First-principles data

orthorhombic Zn$_{5}$S$_{3}$F$_{4}$ [C222$_{1}$, no. 20] | r²SCAN+rVV10 | ρ: 4.58 g/cm³ | energy above the convex hull of competing phases: 52 meV atom⁻¹ | cohesion energy: 3.51 eV per atom
chalcopyrite ZnSiP2 [I-42d] | HSE06 with spin-orbit coupling where it matters, at 300 K | HSE06 density-of-states hole mass m$_{dh}$: 0.51 m_0
monoclinic ordered CaGa$_{1.75}$Al$_{0.25}$O$_{4}$ [Pm, no. 6] | r2SCAN | E$_{b}$ (hydrogenic donor): 30.77 meV | donor Bohr radius: 16.7 angstrom | static relative permittivity ε$_{r}$ screening a point charge: 13.9
KZnN [I4/mmm] | r²SCAN+rVV10 | ρ: 2.99 g/cm³ | energy above the convex hull of competing phases: 66 meV atom⁻¹ | cohesion energy: 2.57 eV per atom
Cd(OH)Cl [R3m] | r²SCAN+rVV10 | formation enthalpy: -1.3 eV per atom [measured: Cd(OH)Cl (P63mc): formation enthalpy -498 kJ/mol (powder, 298 K, observed value from the National Bureau of Standards thermochemical tables)]
V3Re4Al [I4/mmm], (314) surface | r2SCAN | vacuum work function: 4.4 eV
orthorhombic SrIn$_{2}$Se$_{4}$ [Pnma, no. 62] | r²SCAN+rVV10 | net spin moment: 0.0 μB per atom
monoclinic HgZn$_{6}$O$_{7}$ [P2$_{1}$, no. 4] | HSE06 | V/N: 13 Å^3/atom
monoclinic Ta$_{2}$Te$_{2}$O$_{11}$ [C2/c, no. 15] | r²SCANh | calculated E$_{g}$ (direct): 2.94 eV | ρ: 7.54 g/cm³ | energy above the convex hull of competing phases: 4 meV atom⁻¹
tetragonal Si$_{7}$C$_{6}$ [P$\bar{4}$m2, no. 115] | r2SCAN | V/N: 11 Å^3/atom
triclinic ordered LiIn$_{0.5}$Ga$_{0.5}$SiTeSe$_{3}$ [P1, no. 1] | derived from HSE06, and from the study of doping limits (r²SCAN+rVV10, against HSE06's band edges) | width of the Fermi-level window between the doping limits: 0.74 eV
CsAlTh2Ti2O10 [P21/c] | HSE06 | calculated E$_{gap}$: 4.8 eV
tetragonal YBi$_{2}$O$_{4}$Cl [P4/mmm, no. 123] | r²SCAN+U | net spin moment: 0.0 μB per atom
Co5Ir [R-3m] | r2SCAN | V/N: 12 Å^3/atom
delta-MoN [P63mc] | r2SCAN | calculated E$_{gap}$: 0.0 eV [measured: band gap 0 eV (a metal, no gap)]
NaCu5As2S8 [Pm], (100) surface | r2SCAN | surface energy σ: 0.3 J/m^2